First-principles data

Calculations on the (210) surface of MnO2 in I4/m with r²SCAN+U yield a surface energy per unit area of 1.10 J/m2. Calculations on orthorhombic Mg1 O5 V2 in Cmcm with HSE06 yield a total magnetic moment per atom of 0.00 μB per atom. With diffusion Monte Carlo on cohesion (with LDA's fixed nodes), we obtain for rhombohedral C2 Ca1 N2 O2 in R3c an E_coh (DMC) of 5.95 eV/atom. With r²SCAN+rVV10, we obtain for monoclinic K2 Mg3 S4 in P2/c an elastic shear modulus of 10 GPa and an E of 27 GPa. With r2SCAN, we obtain for tetragonal Al1 Mg1 in I41/amd a K0 of 60 GPa. With r2SCAN, we obtain for orthorhombic Mn1 Os1 Zr1 in Imma a ΔEf of -0.41 eV/atom. Calculations on tetragonal B2 Ba2 Ca1 O14 Si4 in I-42m with diffusion Monte Carlo on cohesion (with LDA's fixed nodes) yield an E_coh (DMC) of 6.50 eV/atom. Calculations on a (021) slab of orthorhombic Co1 V5 in Cmmm with r2SCAN yield a surface energy per unit area of 2.91 J/m2. Calculations on cubic Co6 Ga1 Sc12 in Im-3 with r2SCAN yield an elastic shear modulus of 41 GPa and an E of 104 GPa. With r2SCAN, we obtain for hexagonal ordered Sr0.5Ca0.5Pt4B in P6/mmm a total magnetic moment per atom of 0.00 μB per atom. Calculations on a (01-15) slab of rhombohedral Co17 Hf2 in R-3m with r2SCAN yield a surface energy per unit area of 2.53 J/m2. With r2SCAN, we obtain for tetragonal Eu1 Ge1 Sc1 in I4/mmm an average volume per atom of 25.6 Å^3/atom. With r2SCAN, we obtain for orthorhombic Al1 Cu1 Ni1 in Cmcm an average volume per atom of 11.7 Å^3/atom. Calculations on trigonal O8 Re2 Zn1 in P-3m1 with rev-vdW-DF2 yield a work function difference ΔΦ between the two faces of a free-standing layer of 0.00 eV and an electron affinity of the freestanding monolayer of 4.79 eV. With r2SCAN, we obtain for cubic Ca6 Nb1 O8 in Fm-3m a largest local moment of 0.43 μ_B, a saturation magnetisation μ_0M_s of 0.00 T and an E(lowest non-FM order) − E(FM) of -1 meV per magnetic atom. With r²SCAN+rVV10, we obtain for LaGe in Pnma (no spin) an average volume per atom of 26.7 Å^3/atom. When LaGe (Cmcm) is measured, the volume is 26.46 Å³/atom (diffraction). Calculations on rhombohedral In1 Se2 Tl1 in R-3m with r²SCAN+rVV10 yield a total magnetic moment per atom of 0.00 μB per atom. With r2SCAN, we obtain for monoclinic Mn1 Na2 O3 in C2/m a largest local moment of 2.55 μ_B, a saturation magnetisation μ_0M_s of 0.00 T and an E(lowest non-FM order) − E(FM) of -24 meV per magnetic atom. Calculations on a (102) slab of tetragonal Cl1 Cs2 N3 in P4/mbm with r²SCAN+rVV10 yield a surface energy per unit area of 0.27 J/m2. With r2SCAN, we obtain for CaMgZnAs2 in P21/m (no spin) a ΔEf of -0.97 eV/atom. With r²SCAN+U, we obtain for rhombohedral B2 Ce1 Ni1 O6 in R-3 a total magnetic moment per atom of 0.00 μB per atom. With r²SCAN+D4, we obtain for P4O6S4 in I-4c2 a K0 of 9 GPa. Calculations on the (001) surface of TiTe3 in P21/m with r²SCAN+rVV10 yield a surface energy per unit area of 0.21 J/m2. Calculations on rock-salt ScS in Fm-3m with r2SCAN yield a ΔEf of -2.11 eV/atom. In the lab, it shows a formation enthalpy of -413 kJ/mol (NaCl type, 298 K).